DFT results

When F3Sb (Fm-3m) is calculated with BLYP+D3, the volume is 12.1 Å³ per atom. When F3Sb (Ama2) is measured, the volume is 16.76 Å³/atom (diffraction).